DFT (PBEsol) run on hexagonal MoP [P-6m2, #187] finished: compression modulus = 238 GPa [experiment: bulk modulus = 213 GPa (WC-type hexagonal, powder, 300 K, high-pressure synchrotron XRD)]
DFT (r2SCAN) run on cubic IrW3 [Pm-3n, #223] finished: Poisson's ratio from the Hill-averaged bulk and shear moduli = 0.313, isotropic aggregate VP = 5.156 km s⁻¹, speed of sound (shear waves, polycrystal) = 2.691 km s⁻¹, Debye temperature derived from elastic moduli = 358.6 K